MACE-MPA-0 (machine-learned potential) gives Li7InO4 (No. 12) (remark: without LO-TO splitting) an ω_max(Γ) of 808 cm-1. DFT (PBEsol) predicts that wurtzite CdS ([11-20] axis strained uniaxially by -2.4%) (remark: without LO-TO splitting) has an ω_max(Γ) of 299 cm-1. Measurements on CdS (F-43m) find a highest zone-centre phonon of 246 cm⁻¹ (film, 4.1 nm, 100 K, in situ resonant Raman). DFT (PBEsol) gives CuAu-ordered In0.5Ga0.5Sb (No. 115) ([100] axis strained uniaxially by -1.2%) (remark: without LO-TO splitting) an ω_max(Γ) of 205 cm-1. MACE-MPA-0 (machine-learned potential) gives WSiC2 (No. 156) (remark: without LO-TO splitting) an ω_max(Γ) of 732 cm-1. WC predicts that ordered In0.5Sc0.5N (No. 123) (remark: without LO-TO splitting) has an ω_max(Γ) of 508 cm-1. DFT (PBEsol) gives ordered Ge0.5Sn0.5O2 (No. 186) (remark: without LO-TO splitting) an ω_max(Γ) of 1019 cm-1. GFN1-xTB (tight binding) gives TaSi5C6 (No. 6) (remark: without LO-TO splitting) an ω_max(Γ) of 788 cm-1. MACE-MPA-0 (machine-learned potential) predicts that Al3BiO6 (No. 8) (remark: without LO-TO splitting) has an ω_max(Γ) of 751 cm-1. SevenNet-0+D3(BJ) (machine-learned potential) predicts that rock-salt SrO (Fm-3m) (remark: without LO-TO splitting) has an ω_max(Γ) of 212 cm-1. Experimentally, it has a highest zone-centre phonon of 224 cm⁻¹. vdW-DF predicts that AgO4I (No. 121) (-1% (001) biaxial strain) (remark: without LO-TO splitting) has an ω_max(Γ) of 649 cm-1. GFN1-xTB (tight binding) predicts that zinc-blende GaAs (F-43m) (-1% biaxial strain in the (110) plane) (remark: without LO-TO splitting) has an ω_max(Γ) of 222 cm-1. Measurements on unstrained GaAs (F-43m) find a highest zone-centre phonon of 269 cm⁻¹ (far-infrared ellipsometry). MACE-MPA-0 (machine-learned potential) gives CuInH2O2 (No. 115) (remark: without LO-TO splitting) an ω_max(Γ) of 3399 cm-1. DFT (PBE) gives alpha-PbCsI3 (No. 221) (remark: without LO-TO splitting) an ω_max(Γ) of 57 cm-1. PET-MAD-S 1.6 (machine-learned potential) gives HgPb2Se3 (No. 164) (remark: without LO-TO splitting) an ω_max(Γ) of 144 cm-1. DFT-LDA predicts that Si3Ge2Sn (P3m1) (remark: without LO-TO splitting) has an ω_max(Γ) of 474 cm-1. PET-OMat-S (machine-learned potential) predicts that ordered Ge1.5Sn1.5N4 (No. 174) (remark: without LO-TO splitting) has an ω_max(Γ) of 812 cm-1.